Simulation summary

Within PBEsol, K2PdO2 in Cmc21 (remark: without LO-TO splitting) is found to have a highest optical phonon frequency at Γ of 529 cm⁻¹.

Co3Ir5 in P4/mmm, tetragonal was studied in PBEsol (remark: without LO-TO splitting), where its highest optical phonon frequency at Γ equals 275 cm⁻¹.

perovskite FeSrO3 (biaxial ε_∥ = +3%, (110) plane) was studied in r²SCAN (remark: without LO-TO splitting), where its highest optical phonon frequency at Γ equals 523 cm⁻¹. In the lab, unstrained FeSrO3 (cubic perovskite, Pm-3m) shows a highest zone-centre phonon of 559 cm⁻¹ (300 K, far-infrared ellipsometry).

Within r²SCAN, InNaRb2I4 in P2/m, monoclinic (remark: without LO-TO splitting) is found to have a highest optical phonon frequency at Γ of 112 cm⁻¹.

PtTe in R3m was studied in HSE06 (remark: without LO-TO splitting), where its highest optical phonon frequency at Γ equals 197 cm⁻¹. When PtTe (R-3m) is measured, the highest zone-centre phonon is 185.1 cm⁻¹ (film, Raman).

Within PET-OMAD-S (machine-learned potential), PbBePAs in I212121, orthorhombic (remark: without LO-TO splitting) is found to have a highest optical phonon frequency at Γ of 567 cm⁻¹.

CrTi5 in Cmmm, orthorhombic was studied in HSE12s (remark: without LO-TO splitting), where its highest optical phonon frequency at Γ equals 322 cm⁻¹.

Within PBEsol, ordered Ti0.5Zr0.5VSi in I4mm, tetragonal (remark: without LO-TO splitting) is found to have a highest optical phonon frequency at Γ of 400 cm⁻¹.

NbTa2Si2C5 in P3m1, trigonal was studied in PET-MAD-S 1.6 (machine-learned potential) (remark: without LO-TO splitting), where its highest optical phonon frequency at Γ equals 831 cm⁻¹.

Ge2Si2C in R3m (-1.2% biaxial strain in the (0001) plane) was studied in PBEsol (remark: without LO-TO splitting), where its highest optical phonon frequency at Γ equals 750 cm⁻¹.

Within PET-OMat-S (machine-learned potential), Co2RuGeSi2 in P4mm, tetragonal (remark: without LO-TO splitting) is found to have a highest optical phonon frequency at Γ of 368 cm⁻¹.

Within r²SCAN, SnO2 in Pbca, orthorhombic ((001) biaxial strain, ε_∥ = +1.5%, ε_⊥ = 0) (remark: without LO-TO splitting) is found to have a highest optical phonon frequency at Γ of 703 cm⁻¹. Measurements on unstrained SnO2 (rutile, P42/mnm) find a highest zone-centre phonon of 777 cm⁻¹ (single crystal, B2g mode).